DFT results

USn3 [Pm-3m] was studied in PBEsol+U (remark: not the ground state), where its mean atomic volume equals 23.4 Å3/atom. As measured, it has a volume of 24.75 Å³/atom (diffraction).

Within DFT (PBEsol), Sr3Zn [P4/mmm] (+3% isotropic strain within the (001) plane) is found to have a mean atomic volume of 40.6 Å3/atom.

Within DFT (PBEsol), In5N2P2Sb [R3m] (at 1 gigapascals) is found to have a mean atomic volume of 22.3 Å3/atom.

tungsten telluride [Cmce] was studied in DFT-LDA, where its mean atomic volume equals 24.0 Å3/atom.

Within OFR2, Ru2RhNi2Ga5 [R-3m] (uniaxially strained by +1% along [0001]) is found to have a mean atomic volume of 12.9 Å3/atom.

PtPd2Ga [P4/mmm] was studied in DFT-LDA, where its mean atomic volume equals 14.1 Å3/atom.

Ta2Mo9 [C2/m] was studied in r2SCAN meta-GGA, where its mean atomic volume equals 16.1 Å3/atom.

SbS2 [C2/m] (C2 starting geometry) was studied in r²SCAN+D3(BJ), where its mean atomic volume equals 23.7 Å3/atom.